First-principles data

DFT (r2SCAN) run on A15 W3Si finished: ρ = 16.22 g/cm^3, energy relative to competing phases = 62 meV/atom, cohesive energy (E_coh) = 7.20 eV/atom, density of states at the Fermi level = 0.38 per eV per atom [measured: density = 16.2 g/cm³ (X-ray)]
r²SCAN+U run on MnNpF6 in Fm-3m finished: total magnetic moment per atom = 0.00 μB/atom
DFT (r2SCAN) run on La2Re2Ga2C in C2/m finished: average volume per atom = 19.5 Å^3/atom
r²SCAN+U run on Mg5Ni2O8 in Immm finished: enthalpy of formation = -2.39 eV/atom
DFT (r2SCAN) run on CuV3S6 in R3 finished: total magnetic moment per atom = 0.40 μB/atom
r²SCAN+U, quasi-harmonic to first order run on lithiated spinel lithium cobalt dioxide finished: directionally averaged coefficient of linear thermal expansion α_L at room temperature from r2SCAN+U = 9.9 10⁻⁶/K, mean linear thermal expansion coefficient from 300 to 1000 K calculated with r2SCAN+U = 12.3 10⁻⁶/K, average Grüneisen parameter at room temperature (r2SCAN+U) = 1.38, αK_T at room temperature from r²SCAN+U = 4.99 MPa/K [measured: LiCoO2 (R-3m): linear thermal expansion coefficient = 13 10⁻⁶/K (polycrystal, 95% dense, 323 to 673 K, dilatometry)]
DFT (r2SCAN) run on TiMnCo4Si2 in R-3m finished: average volume per atom = 11.3 Å^3/atom
PBE+U run on NiMnAc2O6 in R-3 finished: total magnetic moment per atom = 0.50 μB/atom